First-principles data

AuCu3-type LaBi₃, (111) face, film 8.7 angstroms in thickness
functional: GGA-PBE
average nearest-neighbour interatomic distance: 3.410 angstrom
geometric slab thickness excluding atomic radii: 5.838 angstrom
minimum interatomic distance: 3.260 angstrom

LuAlO₃ (R3c)
functional: GGA-PBEsol
lattice parameter along the a axis: 5.188 angstrom
cell length c: 12.80 angstrom
mass density: 8.344 g/cm3
average nearest-neighbour interatomic distance: 1.930 angstrom
average nearest-neighbor distance around Al (CN = 6): 1.900 angstrom
observed: LuAlO3 (Pnma): density 8.4 g/cm³ (298 K, Ce-activated)

InSe, 2D form
functional: GGA-PBE
remark: doubtful: it includes the strain energy of another functional's geometry
ΔHf: -0.5 eV/atom

Ga4AlAs5 (R3m)
functional: PET-OMat-S (machine-learned potential)
Debye characteristic temperature from elastic data: 328.1 K

Sc₂TaNbO₈ (P2)
functional: SevenNet-l3i5 (machine-learned potential)
Debye characteristic temperature from elastic data: 490.1 K

CuZnSe₂ (R3m), (112̄0) face, film 7.8 angstroms in thickness
functional: PBE+D3(BJ)
calculated electronic band gap: 0.0 eV

CsCl-type SrCd, Ca dopant on a Sr site (CaSr), 1/16 substitution
functional: PET-MAD-S 1.6 (machine-learned potential)
substitutional energy: 0.0 eV

In₄AsP₃ (P4̄3m)
functional: r²SCAN
volume: 26 Å³/atom

AgCuS (Pnma), Mg dopant on a Cu site (MgCu), 1/8 substitution
functional: PBEsol+D3
calculated highest occupied to lowest unoccupied eigenvalue gap: 0.000 eV

Pt5S2Se8 (P-3m1), neutral Se-on-S antisite, 45-atom cell
functional: r²SCAN
N(E) within ~0.4 eV of EF: 0.209 states/eV per atom

Li3Sb (Fm-3m), neutral Sb vacancy, 32-atom cell, Li-rich
functional: PW91
formation energy E_f: 0.9 eV

TiHfCN (P4/mmm), neutral vacant Ti site (VTi), -1% biaxial strain in the (001) plane of the ordered structure, 32-atom supercell
functional: GGA-PBE
N(E) within ~0.4 eV of EF: 0.241 states/eV per atom

Ba₂HfRuO₆ (P4/mmm), F dopant on an O site (FO) (next to 2 Ru), 16.7% F-doped
functional: HSE
remark: not the ground state; doubtful
M_tot per cell: 0.999 Bohr magnetons
largest atomic spin magnetic moment: 0.775 Bohr magnetons

Al₄AsP₃ (P4̄3m)
functional: r²SCAN
mass density: 2.707 g/cm3
average nearest-neighbour interatomic distance: 2.389 angstrom
lattice parameter along the a axis: 5.530 angstrom
average nearest-neighbor distance around P (CN = 4): 2.382 angstrom
average nearest-neighbor distance around As (CN = 4): 2.433 angstrom

WMoC (P2₁2₁2), (010) face, film 7.8 angstroms in thickness
functional: GGA-PBE
N(E) within ~0.2 eV of EF: 0.671 states/eV per atom

Al₂CS (R3m)
functional: GGA-PBEsol
ε∞ (isotropic average): 7.170

NiPt (P6̄m2)
functional: GGA-PBE
volume: 14 Å³/atom

HfVO₄ (Pc), (010) face, film 14.8 angstroms in thickness
functional: PET-OMat-S (machine-learned potential)
surface energy: 1.4 J/m²

MoN (P6₃/mmc), (112̄0) face, film 5.6 angstroms in thickness
functional: DFT-LDA
average nearest-neighbour interatomic distance: 2.053 angstrom
geometric slab thickness excluding atomic radii: 4.047 angstrom
minimum interatomic distance: 2.037 angstrom

ferroelectric orthorhombic ZrO₂, (100) face, film 10.5 angstroms in thickness
functional: GGA-PBEsol
remark: doubtful: a label or description may not fit the structure that was computed
surface energy: 1.4 J/m²
observed: ZrO2 (monoclinic, P21/c): mean surface energy 1.9 J/m² (surface enthalpy, derived from calorimetric data)

rock-salt KCl (Fm3̄m), (110) face, film 8.8 angstroms in thickness
functional: HSE06@PBE
calculated electronic band gap: 5.6 eV
observed: bulk KCl (rocksalt, Fm-3m): band gap 8.4 eV

A15 Mo₃Os (Pm3̄n), Fe dopant on an Os site (FeOs), 1/8 substitution
functional: GGA-PBEsol
substitutional energy: 0.3 eV

hafnon (HfSiO₄), (110) face, film 9.3 angstroms in thickness
functional: DFT-LDA
CBM depth below vacuum: 3.6 eV

SrMg₂Bi₂ (P3̄m1)
functional: GGA-PBE
remark: doubtful
calculated electronic band gap: 0.4 eV

InGaAsSb (R3m)
functional: optB88-vdW
N(E) within ~0.4 eV of EF: 0.129 states/eV per atom

Mn₃Co₃AsP₂ (P6̄2m)
functional: DFT-LDA
N(E) within ~0.4 eV of EF: 0.735 states/eV per atom
spin polarization near EF: -25.38 %
largest atomic spin magnetic moment: 2.660 Bohr magnetons

S (P3121)
functional: B3LYP
calculated electronic band gap: 3.3 eV
observed: S (native sulfur, Fddd): band gap 2.6 eV (approximate)

MoReS₂Te₂ (Imm2), (110) face, film 15.0 angstroms in thickness
functional: r2SCAN+rVV10
WF: 4.8 eV

MgCd₂PAs (P3m1), (112̄0) face, film 8.4 angstroms in thickness
functional: GGA-PBEsol
surface energy: 0.7 J/m²

zinc-blende AlAs, (110) face, film 4.0 angstroms in thickness
functional: vdW-DF
calculated Eg^dir: 2.335 eV
observed: bulk AlAs (zinc blende, F-43m): smallest direct gap 3.03 eV (300 K)

alpha-NaFeO2-type KBiS₂, Sb dopant on a S site (SbS), 1/14 substitution
functional: HSE
calculated width of the largest electronic gap close to EF: 1.177 eV
calculated highest occupied to lowest unoccupied eigenvalue gap: 0.498 eV
largest atomic spin magnetic moment: 0.239 Bohr magnetons
observed: undoped KBiS2 (R-3m): band gap 1.55 eV (powder, diffuse reflectance)

Cu₂InAlSe₄ (I4̄)
functional: PBE+D3
calculated width of the largest electronic gap close to EF: 0.420 eV
calculated highest occupied to lowest unoccupied eigenvalue gap: 0.420 eV